[vdW-DF] C₂H₆Cd [P2₁/c], at 0.5 GPa: calculated direct band gap = 4.141 eV
[DFT (PBEsol)] rhombohedral UCdO₄, +4.5% biaxial strain in the (0001) plane: hole effective mass (harmonic mean over directions) = 1.994 m₀, strain energy per atom = 27.34 meV per atom, ⟨σ∥⟩ (tension positive) = 7.122 GPa
[TM] NiAg₅In₄ intermetallic [C2/m]: formation energy = 0.06 eV atom⁻¹
[HSE06+D3] carbon dioxide [P4₂/mnm], at 1 GPa: atomic volume = 13.7 Å3/atom; vs measured: CO2 (Pa-3) at ambient pressure: volume = 14.82 Å³/atom (150 K, diffraction)
[optPBE-vdW] ZrTaSnS6 [Cm]: density of electronic states g(E) within roughly 0.2 eV on either side of the Fermi level = 0.268 states/eV per atom
[r2SCAN meta-GGA] Ba6MgAu [I4/mmm]: bulk modulus B = 12 GPa
[DFT (PBEsol)] molybdenum manganese iridium germanide (MoMnIrGe) [F4̄3m], -1% uniaxial strain along [001] (remark: doubtful): atomic volume = 13.6 Å3/atom
[r2SCAN meta-GGA] bismuth iron fluoride (BiFe₂F₉) [P321], on the lattice of BiCo2F9: calculated band gap = 1.71 eV
[r2SCAN meta-GGA] NaKMg2BiSb [Aem2]: hole effective mass (harmonic mean over directions) = 0.279 m₀
[PET-MAD-S 1.6 (machine-learned potential)] thallium rubidium potassium chloride (TlRbK₂Cl₄) [P2/m]: formation energy = -1.99 eV atom⁻¹
[HSE06 hybrid DFT] scandium bismuth antimonide (ScBi₂Sb) [Cmc2₁] (remark: without LO-TO splitting): maximum zone-center phonon frequency (no LO-TO splitting) = 210 cm⁻¹
[PET-OMAD-S (machine-learned potential)] Cd₃Zn₃SeTe₅ [P2/m]: Hill shear modulus = 22.75 GPa, modulus of elasticity (Hill average) = 60.14 GPa, νH = 0.322, polycrystalline P-wave velocity = 3.471 km s⁻¹, polycrystalline transverse sound velocity = 1.780 km s⁻¹, elastic Debye temperature θD = 205.5 K